First-principles data

HSE06 run on triclinic Pt8SeS7 [P1], +1.6% axial strain in the [010] direction finished: calculated smallest direct gap = 1.266 eV, ΔE vs. the undeformed cell = 1.960 meV per atom, σ (uniaxial, tension positive) = 2.327 GPa
HSE06 run on monoclinic Ag4AlGaB2S8 [C2] finished: calculated smallest direct gap = 3.149 eV
B1WC run on triclinic InSeO3H [P-1], using the InSeO3F cell parameters finished: calculated smallest direct gap = 3.731 eV
r2SCAN run on double perovskite Sr2AlTaO6 [Fm-3m] finished: calculated smallest direct gap = 4.114 eV
GLLB-SC run on Mg3Cd3S4Se2 [P3m1], -3% biaxial strain in the (0001) plane finished: calculated smallest direct gap = 2.541 eV
LC-ωPBE run on Li6Sr4TaNbN8 [C2] finished: calculated smallest direct gap = 9.104 eV, median energy of optical excitations = 12.67 eV
DD-r²SCANH run on monoclinic CHN5O3 [Cc], -0.8% axial strain in the [001] direction finished: calculated smallest direct gap = 7.108 eV
TASK run on rhombohedral LiCdSeH [R-3m] finished: calculated smallest direct gap = 3.450 eV
DD-r²SCANH run on monoclinic SiH3F [P21/c], +2.25% [001]/[010] shear strain finished: calculated smallest direct gap = 10.54 eV
r²SCAN+D3(BJ) run on P4SO6 [P21/c], at 1 GPa finished: calculated smallest direct gap = 3.662 eV
DD-r²SCANH run on monoclinic C5H8NO3PS [P21/c], under 3 GPa finished: calculated smallest direct gap = 5.273 eV
rVV10 run on hexagonal UO3 [P6/mmm] finished: calculated smallest direct gap = 0.506 eV; vs lab value: UO3 (P21): band gap = 2.17 eV (experimental value quoted from Idriss)
HSE06 run on K2TiBr4I2 [C2/m], at 1.5 GPa finished: calculated smallest direct gap = 2.271 eV, median energy of optical excitations = 6.961 eV
LDA run on MoWO6 [P4mm], -0.8% uniaxial strain along [110] (remark: doubtful: the gap is so narrow that the bands may be crossed or inverted) finished: calculated smallest direct gap = 0.143 eV
rVV10 run on monoclinic CH4N2S [P21/c], under 8 GPa (remark: doubtful: two programs disagree under rVV10) finished: calculated smallest direct gap = 3.670 eV
N12-SX run on monoclinic Rb2Si2Se5 [C2/c] finished: calculated smallest direct gap = 3.535 eV
evGW@r²SCAN run on trigonal Mg2Be4Se3Te3 [P3m1] finished: calculated smallest direct gap = 2.956 eV
HSE06+D3(BJ) run on trigonal SnPt4S4Se6 [P3m1] finished: calculated smallest direct gap = 1.164 eV
HISS run on rhombohedral ZnAlAsSe [R3m] finished: calculated smallest direct gap = 2.853 eV
PBEsol run on trigonal CsK5Sb2 [P3m1] finished: calculated smallest direct gap = 0.434 eV
DD-r²SCANH run on monoclinic Pb2SiS4 [P21/m] finished: calculated smallest direct gap = 2.792 eV
r²SCAN0 run on C3Si3N8 [P-6] finished: calculated smallest direct gap = 4.927 eV
r²SCANh run on monoclinic SrGe5Te6 [C2/m], using the SrSn5Te6 cell parameters finished: calculated smallest direct gap = 1.292 eV
AM05 run on HgMg2ZnTe4 [Pmm2] finished: calculated smallest direct gap = 0.995 eV
LDA run on monoclinic Ca5BiPO2 [Cm] finished: calculated smallest direct gap = 1.297 eV
PBE0 run on GeSc2S2Te2 [Imm2], -0.75% uniaxial strain along [010] finished: calculated smallest direct gap = 1.417 eV
HSE06 run on orthorhombic Cs2K4I5Br [Amm2], +3.6% [001]/[010] shear strain finished: calculated smallest direct gap = 4.767 eV, mh* (harmonic average over directions) = 1.230 m_0, ΔE vs. the undeformed cell = 0.502 meV per atom, stress in shear = 0.107 GPa
GLLB-SC run on orthorhombic HgCl2 [Pnma], (100)-plane biaxial strain: +4.5% finished: calculated smallest direct gap = 5.446 eV; vs lab value: unstrained HgCl2 (Pnma): band gap = 4.4 eV
M06-SX run on trigonal RbKPb2As2 [P3m1] finished: calculated smallest direct gap = 0.887 eV
M08-SO run on orthorhombic Ba2HfZrF12 [C222], (100)-plane biaxial strain: +1% finished: calculated smallest direct gap = 12.28 eV
HSE06 run on LaSO [Cmce], +3.6% shear strain between [100] and [001] finished: calculated smallest direct gap = 3.133 eV, ΔE vs. the undeformed cell = 2.401 meV per atom, stress in shear = 1.094 GPa
HSE06 run on tetragonal RbAgC2 [P4/mmm] finished: calculated smallest direct gap = 3.876 eV, G_VRH = 12.93 GPa, Young's modulus (Voigt–Reuss–Hill average) = 33.42 GPa, elastic stiffness constant C11 = 24.90 GPa, elastic stiffness constant C12 = 11.68 GPa, elastic stiffness constant C13 = 1.61 GPa